## Ag2CdGeS4 [Pmn21]
Boltzmann equation in r2SCAN results
wave-like tunneling fraction of the lattice thermal conductivity at 300 K from the Boltzmann transport equation with r2SCAN: 18.75 %
κ_L anisotropy (max/min) at 300 K from the r²SCAN phonon BTE: 1.37
minimum principal component of κ_ph(300 K) from the BTE at the r²SCAN level: 0.59 W/(m K)
average relative linewidth ⟨Γ/ω⟩ at 300 K from the r2SCAN phonon Boltzmann equation: 4.60 %
isotropic average of the lattice thermal conductivity at 300 K at the r2SCAN level: 0.691 W/(m K)

## Cu2CdSnTeSe3 [Cm]
Boltzmann equation in r2SCAN results
wave-like tunneling fraction of the lattice thermal conductivity at 300 K from the Boltzmann transport equation with r2SCAN: 2.46 %
average relative linewidth ⟨Γ/ω⟩ at 300 K from the r2SCAN phonon Boltzmann equation: 3.80 %

## BaZn2O3 [#71]
Boltzmann equation in r2SCAN results
wave-like tunneling fraction of the lattice thermal conductivity at 300 K from the Boltzmann transport equation with r2SCAN: 9.92 %
κ_L anisotropy (max/min) at 300 K from the r²SCAN phonon BTE: 1.10
minimum principal component of κ_ph(300 K) from the BTE at the r²SCAN level: 3.90 W/(m K)
average relative linewidth ⟨Γ/ω⟩ at 300 K from the r2SCAN phonon Boltzmann equation: 4.78 %
κ_l,avg (300 K, phonon BTE, r2SCAN): 4.06 W/(m K)
direction-averaged κ_L (r2SCAN, 300 K, 50 nm grains): 2.7 W/(m K)

## BeSiSb2 [#122]
Boltzmann equation in r2SCAN+rVV10 results
wave-like tunneling fraction of the lattice thermal conductivity at 300 K from the Boltzmann transport equation with r2SCAN: 0.15 %
κ_L anisotropy (max/min) at 300 K from the r²SCAN phonon BTE: 1.07
minimum principal component of κ_ph(300 K) from the BTE at the r²SCAN level: 76.96 W/(m K)
average relative linewidth ⟨Γ/ω⟩ at 300 K from the r2SCAN phonon Boltzmann equation: 0.15 %
κ_l,avg (300 K, phonon BTE, r2SCAN): 80.40 W/(m K)

## SrRuO4 [I41/a]
Boltzmann equation in r2SCAN results
wave-like tunneling fraction of the lattice thermal conductivity at 300 K from the Boltzmann transport equation with r2SCAN: 22.36 %
mean relative phonon linewidth at 300 K (r2SCAN): 4.4 %

## Mg3ZnS4 [#215]
Boltzmann equation in r2SCAN results
wave-like tunneling fraction of the lattice thermal conductivity at 300 K from the Boltzmann transport equation with r2SCAN: 1.52 %
κ_L anisotropy (max/min) at 300 K from the r²SCAN phonon BTE: 1.00
minimum principal component of κ_ph(300 K) from the BTE at the r²SCAN level: 17.71 W/(m K)
average relative linewidth ⟨Γ/ω⟩ at 300 K from the r2SCAN phonon Boltzmann equation: 0.77 %
κ_l,avg (300 K, phonon BTE, r2SCAN): 17.71 W/(m K)
direction-averaged κ_L (r2SCAN, 300 K, 20 nm grains): 4.89 W/(m K)

## K2GeP2 [#72]
Boltzmann equation in r2SCAN+rVV10 results
wave-like tunneling fraction of the lattice thermal conductivity at 300 K from the Boltzmann transport equation with r2SCAN: 7.45 %
κ_L anisotropy (max/min) at 300 K from the r²SCAN phonon BTE: 2.54
minimum principal component of κ_ph(300 K) from the BTE at the r²SCAN level: 1.29 W/(m K)
average relative linewidth ⟨Γ/ω⟩ at 300 K from the r2SCAN phonon Boltzmann equation: 2.58 %
κ_l,avg (300 K, phonon BTE, r2SCAN): 2.03 W/(m K)

## Pr6MoO12 [R-3]
Boltzmann equation in r2SCAN results
wave-like tunneling fraction of the lattice thermal conductivity at 300 K from the Boltzmann transport equation with r2SCAN: 13.94 %
lattice thermal conductivity anisotropy κ_max/κ_min at 300 K (r2SCAN): 1.27
r2SCAN phonon thermal conductivity κ_ph in the direction of poorest heat conduction at 300 K: 2.86 W/(m K)
mean relative phonon linewidth at 300 K (r2SCAN): 3.1 %
κ_l,avg (300 K, phonon BTE, r2SCAN): 3.12 W/(m K)

## GdBiTe3 [#160]
Boltzmann equation in r2SCAN+rVV10 results
wave-like tunneling fraction of the lattice thermal conductivity at 300 K from the Boltzmann transport equation with r2SCAN: 2.22 %
r2SCAN+vdW average phonon linewidth-to-frequency ratio at 300 K: 1.6 %

## Cu3AsTe4 [#121]
Boltzmann equation in r2SCAN results
wave-like tunneling fraction of the lattice thermal conductivity at 300 K from the Boltzmann transport equation with r2SCAN: 1.53 %
mean relative phonon linewidth at 300 K (r2SCAN): 1.4 %

## ZrTeS [P3m1]
Boltzmann equation in r2SCAN+rVV10 results
wave-like tunneling fraction of the lattice thermal conductivity at 300 K from the Boltzmann transport equation with r2SCAN: 0.37 %
r2SCAN+vdW average phonon linewidth-to-frequency ratio at 300 K: 1.2 %

## Ge3Te4 [#166]
Boltzmann equation in r2SCAN+rVV10 results
wave-like tunneling fraction of the lattice thermal conductivity at 300 K from the Boltzmann transport equation with r2SCAN: 8.71 %
r2SCAN+vdW average phonon linewidth-to-frequency ratio at 300 K: 2.6 %

## Cu2HgSiTeS3 [#8]
Boltzmann equation in r2SCAN results
wave-like tunneling fraction of the lattice thermal conductivity at 300 K from the Boltzmann transport equation with r2SCAN: 11.23 %
κ_L anisotropy (max/min) at 300 K from the r²SCAN phonon BTE: 1.63
minimum principal component of κ_ph(300 K) from the BTE at the r²SCAN level: 0.67 W/(m K)
average relative linewidth ⟨Γ/ω⟩ at 300 K from the r2SCAN phonon Boltzmann equation: 4.84 %
κ_l,avg (300 K, phonon BTE, r2SCAN): 0.93 W/(m K)

## silicon ditelluride [#15]
Boltzmann equation in r2SCAN+rVV10 results
wave-like tunneling fraction of the lattice thermal conductivity at 300 K from the Boltzmann transport equation with r2SCAN: 11.21 %
κ_L anisotropy (max/min) at 300 K from the r²SCAN phonon BTE: 1.44
minimum principal component of κ_ph(300 K) from the BTE at the r²SCAN level: 0.92 W/(m K)
average relative linewidth ⟨Γ/ω⟩ at 300 K from the r2SCAN phonon Boltzmann equation: 1.56 %
κ_l,avg (300 K, phonon BTE, r2SCAN): 1.06 W/(m K)

## InGeTe3 [#162]
Boltzmann equation in r2SCAN+rVV10 results
wave-like tunneling fraction of the lattice thermal conductivity at 300 K from the Boltzmann transport equation with r2SCAN: 5.98 %
lattice thermal conductivity anisotropy κ_max/κ_min at 300 K (dispersion-corrected r2SCAN): 2.98
minimum principal component of κ_ph(300 K) from the BTE at the r²SCAN level: 0.76 W/(m K)
r2SCAN+vdW average phonon linewidth-to-frequency ratio at 300 K: 2.7 %
κ_l,avg (300 K, phonon BTE, r2SCAN): 1.75 W/(m K)
expt.: InGeTe3 (R-3): thermal conductivity 0.75 W/(m K) (polycrystal, 95% dense, 295 K, laser flash)

## Y4Ga4O11 [#1]
Boltzmann equation in r2SCAN results
wave-like tunneling fraction of the lattice thermal conductivity at 300 K from the Boltzmann transport equation with r2SCAN: 23.64 %
κ_L anisotropy (max/min) at 300 K from the r²SCAN phonon BTE: 1.22
minimum principal component of κ_ph(300 K) from the BTE at the r²SCAN level: 2.86 W/(m K)
average relative linewidth ⟨Γ/ω⟩ at 300 K from the r2SCAN phonon Boltzmann equation: 3.31 %
κ_l,avg (300 K, phonon BTE, r2SCAN): 3.11 W/(m K)

## Ca2ZrO4 [#91]
Boltzmann equation in r2SCAN results
wave-like tunneling fraction of the lattice thermal conductivity at 300 K from the Boltzmann transport equation with r2SCAN: 5.15 %
lattice thermal conductivity anisotropy κ_max/κ_min at 300 K (r2SCAN): 1.11
r2SCAN phonon thermal conductivity κ_ph in the direction of poorest heat conduction at 300 K: 8.93 W/(m K)
mean relative phonon linewidth at 300 K (r2SCAN): 1.4 %
κ_l,avg (300 K, phonon BTE, r2SCAN): 9.26 W/(m K)

## B3 magnesium sulfide
Boltzmann equation in r2SCAN results
wave-like tunneling fraction of the lattice thermal conductivity at 300 K from the Boltzmann transport equation with r2SCAN: 0.45 %
κ_L anisotropy (max/min) at 300 K from the r²SCAN phonon BTE: 1.00
r2SCAN phonon thermal conductivity κ_ph in the direction of poorest heat conduction at 300 K: 43.4 W/(m K)
average relative linewidth ⟨Γ/ω⟩ at 300 K from the r2SCAN phonon Boltzmann equation: 0.63 %
κ_l,avg (300 K, phonon BTE, r2SCAN): 43.36 W/(m K)

## alpha-germanium selenide
Boltzmann equation in r2SCAN+D4 results
wave-like tunneling fraction of the lattice thermal conductivity at 300 K from the Boltzmann transport equation with r2SCAN: 2.00 %
κ_l,avg (300 K, phonon BTE, r2SCAN): 4.88 W/(m K)
r2SCAN+vdW average phonon linewidth-to-frequency ratio at 300 K: 0.9 %
minimum principal component of κ_ph(300 K) from the BTE at the r²SCAN level: 1.46 W/(m K)
lattice thermal conductivity anisotropy κ_max/κ_min at 300 K (dispersion-corrected r2SCAN): 6.44
expt.: thermal conductivity 2.5 W/(m K) (300 K)

## LaPdSiH [#129]
Boltzmann equation in r2SCAN results
wave-like tunneling fraction of the lattice thermal conductivity at 300 K from the Boltzmann transport equation with r2SCAN: 0.79 %
mean relative phonon linewidth at 300 K (r2SCAN): 1.3 %

## trirutile magnesium bismuthate
Boltzmann equation in r2SCAN results
wave-like tunneling fraction of the lattice thermal conductivity at 300 K from the Boltzmann transport equation with r2SCAN: 1.83 %
κ_L anisotropy (max/min) at 300 K from the r²SCAN phonon BTE: 1.04
minimum principal component of κ_ph(300 K) from the BTE at the r²SCAN level: 13.29 W/(m K)
average relative linewidth ⟨Γ/ω⟩ at 300 K from the r2SCAN phonon Boltzmann equation: 1.21 %
isotropic average of the lattice thermal conductivity at 300 K at the r2SCAN level: 13.48 W/(m K)

## Bi2Te2Se [R-3m]
Boltzmann equation in r2SCAN+rVV10 results
remark: relaxed again to a volume 8% larger than its try's
wave-like tunneling fraction of the lattice thermal conductivity at 300 K from the Boltzmann transport equation with r2SCAN: 5.80 %
κ_L anisotropy (max/min) at 300 K from the r²SCAN phonon BTE: 3.29
minimum principal component of κ_ph(300 K) from the BTE at the r²SCAN level: 0.74 W/(m K)
average relative linewidth ⟨Γ/ω⟩ at 300 K from the r2SCAN phonon Boltzmann equation: 2.99 %
isotropically averaged lattice contribution to the thermal conductivity at 300 K (vdW-corrected r2SCAN): 1.88 W/(m K)
expt.: thermal conductivity 1.56 W/(m K) (total, zero Seebeck coefficient)

## Gd7Ni2Te2 [#44]
Boltzmann equation in r2SCAN results
wave-like tunneling fraction of the lattice thermal conductivity at 300 K from the Boltzmann transport equation with r2SCAN: 7.51 %
average relative linewidth ⟨Γ/ω⟩ at 300 K from the r2SCAN phonon Boltzmann equation: 1.56 %

## BeGeAsP [Cc]
Boltzmann equation in r2SCAN results
wave-like tunneling fraction of the lattice thermal conductivity at 300 K from the Boltzmann transport equation with r2SCAN: 0.10 %
κ_L anisotropy (max/min) at 300 K from the r²SCAN phonon BTE: 1.10
minimum principal component of κ_ph(300 K) from the BTE at the r²SCAN level: 46.07 W/(m K)
average relative linewidth ⟨Γ/ω⟩ at 300 K from the r2SCAN phonon Boltzmann equation: 0.29 %
κ_l,avg (300 K, phonon BTE, r2SCAN): 47.66 W/(m K)